First-principles data

PBE+D3 gives a (11$\bar{2}$0)-oriented surface of GeSi$_{2}$C$_{2}$Sn (P3m1) (3.5 Å slab) an electron affinity of 3.98 eV.
PBEsol gives the point defect $\mathrm{Al_{Pt}}$ (site 3 of 3) in PdPt$_{3}$Co$_{4}$ (Pmmm) (x_Al = 16.7%) a density of states within about 0.4 eV of the Fermi level of 1.215 states/eV per atom, a spin polarisation near the Fermi level of -59.48 %, a net spin moment of the cell of 15.51 μB and a largest spin moment on one atom of 1.688 μB.
LDA predicts that the (11-20) surface of B2NP (R3m) (7.2 Å film) has an electron affinity of 5.10 eV.
PBE predicts that the neutral point defect $\mathrm{Se_{Sb}}$ (next to 1 Se and 5 Te) in a sheet of ordered Sb$_{2}$Se$_{0.5}$Te$_{2.5}$ (relative to the pure elements, supercell of 20 atoms) has a formation energy of 0.96 eV.
rSCAN gives niobium-site vanadium in ordered Ta$_{0.5}$Nb$_{0.5}$C (R$\bar{3}$m) (1 out of 7) a density of states within about 0.4 eV of the Fermi level of 0.324 states/eV per atom.
PBE+D3(BJ) predicts that a freestanding sheet of 6H-PbI$_{2}$ (2L) has a mean distance to the nearest neighbour of 3.242 Å, a height between the outermost atoms of 10.81 Å and a mean spacing of the layers of 7.008 Å.
PBEsol gives the neutral point defect $\mathrm{Sb_{Ga}}$ in ordered Ga$_{0.2}$Al$_{0.8}$Sb (Cm) (relative to the pure elements, supercell of 50 atoms) a formation energy of 1.63 eV.
r2SCAN gives the (100) surface of monoclinic CoGe (C2/m) (5.6 Å film) a work function of 4.49 eV.
PBE predicts that a (100)-oriented surface of TlCsP$_{2}$S$_{6}$ (Imm2) (7.1 Å slab) has a theoretical band gap of 1.73 eV.
PBE gives a neutral Be vacancy (site 3 of 3) in MgBe3O4 (Cm) (32-atom cell) a mean outward shift of the defect site's first shell of neighbours of 0.206 Å and a largest shift of a host atom of 0.322 Å.
PBEsol predicts that InGaAl2O6 (Cm) (remark: doubtful: the cell and its end members may not have kept one structure) has an energy of mixing from GaAlO3 and InAlO3 in the Cm structure of -26.76 meV/atom.
PBEsol predicts that a (001)-oriented surface of NiRuGe$_{2}$ (P2$_{1}$) (4.7 Å slab) has a work function of 4.79 eV.
PBE+D3 gives Au (Fm$\bar{3}$m) a density of states within about 0.2 eV of the Fermi level of 0.234 states/eV per atom and a mean Fermi velocity of 16.63 10⁵ m/s.
PBE predicts that In$_{3}$AgNi (P3m1) has a bulk modulus of 66 GPa.
PBE gives the neutral point defect $\mathrm{V_{Al}}$ (site 3 of 6) in Al$_{6}$GaP$_{5}$As$_{2}$ (R3m) (42-site supercell) a mean outward shift of the defect site's first shell of neighbours of 0.006 Å and a largest shift of a host atom of 0.051 Å.
r2SCAN+rVV10 gives the (11-20) surface of TiS (P-6m2) (4.9 Å film) a work function of 3.89 eV.
SevenNet-0 (machine-learned potential) predicts that ordered Zn$_{0.25}$Cd$_{0.75}$O (P$\bar{4}$3m) has a bulk modulus of 102 GPa.
LDA gives the point defect $\mathrm{Ge_{Al}}$ in ordered AlP$_{0.5}$Sb$_{0.5}$ (P$\bar{4}$m2) (1 out of 16) (remark: doubtful) a net spin moment of the cell of 0.132 μB and a largest spin moment on one atom of 0.020 μB.
Experimentally, Co (Fm-3m) has a band gap of 0 eV (A1, metallic, no gap). PBEsol gives Co (Fm-3m) a theoretical band gap of 0.00 eV.
PBE gives alpha-CTa$_{2}$ (P$\bar{3}$m1) a density of states within about 0.2 eV of the Fermi level of 0.230 states/eV per atom and a mean Fermi velocity of 4.485 10⁵ m/s.
r2SCAN gives the (10-10) surface of MgIn5 (P-62m) (20.2 Å film) (remark: doubtful: the k-mesh, or the interpolation on it, may be too coarse) a density of states within about 0.2 eV of the Fermi level of 0.425 states/eV per atom.
Measurements on GeO2 (P3221) find a volume of 13.54 Å³/atom (298 K, diffraction). MACE-MPA-0 (machine-learned potential) gives quartz-type GeO$_{2}$ a volume of 14.4 Å³/atom.
PBEsol predicts that a (10$\bar{1}$0)-oriented surface of InNiTh (P$\bar{6}$2m) (6.3 Å slab) has a density of states within about 0.2 eV of the Fermi level of 1.128 states/eV per atom.
PBE+D3(BJ) predicts that Ga$_{3}$As$_{2}$Bi (Cm) (remark: doubtful: it includes the strain energy of another functional's geometry) has a formation energy of -0.13 eV/atom.
PBEsol gives the (110) surface of fcc Ca (Fm-3m) (13.5 Å film) a surface energy of 0.59 J/m2.
PBEsol gives a neutral Hf-on-Al antisite (site 2 of 4) in Al4HfZrC5 (R3m) (33-atom cell) a density of states within about 0.4 eV of the Fermi level of 0.131 states/eV per atom.
When ZnS (cubic, F-43m) is measured, the electron affinity is 3.9 eV (298 K). r2SCAN+rVV10 gives the (11-20) surface of wurtzite ZnS (P63mc) (3.8 Å film) an electron affinity of 2.95 eV.
Experimentally, AlN (P63mc) has an ionisation energy of 9.5 eV (air-exposed epitaxial film, unchanged after sputter and anneal, synchrotron ARUPS). RPBE gives a (110)-oriented surface of zinc-blende AlN (9.3 Å slab) an ionization potential of 5.52 eV.
HSE06@PBE predicts that a freestanding sheet of BiSbTe$_{3}$ (R3m) (3L) (remark: doubtful) has an ionization potential of 4.86 eV.
r2SCAN gives a (110)-oriented surface of L10 PdNi (P4/mmm) (9.4 Å slab) a magnetic moment of 0.63 μB/atom.
PBEsol+D3(BJ) predicts that the neutral point defect $\mathrm{V_{Li}}$ in Li$_{2}$O (Fm$\bar{3}$m) (48-atom host supercell, Li-rich regime) has a formation energy of 4.02 eV.
PBE+D3(BJ) gives ScBi$_{2}$SbS$_{3}$Te$_{3}$ (Cm) a formation energy of -0.60 eV/atom.